Simulation summary

rutile GeO2 (space group P42/mnm), at 10 GPa | r2SCAN+D3(BJ)-ATM | lowest Γ-point phonon frequency excluding acoustic modes (imaginary reported as negative): 145.6 1/cm | average electronic part of the relative permittivity: 3.875 | mean long-wavelength refractive index: 1.969 | birefringence n<sub>∥</sub> − n<sub>⊥</sub> relative to the optic axis: 0.081; vs observed: GeO2 (P42/mnm) at ambient pressure: electronic permittivity = 4.1 (in the basal plane); GeO2 (crystalline, 6-coordinated Ge, P42/mnm) at ambient pressure: refractive index = 2.016 (at 589 nm, mean over crystal directions if anisotropic); GeO2 (hexagonal, P3121) at ambient pressure: size of the birefringence = 0.04
CdLaScO4 (space group I4mm) | SevenNet-l3i5 (machine-learned potential) | lowest Γ-point phonon frequency excluding acoustic modes (imaginary reported as negative): -170.5 1/cm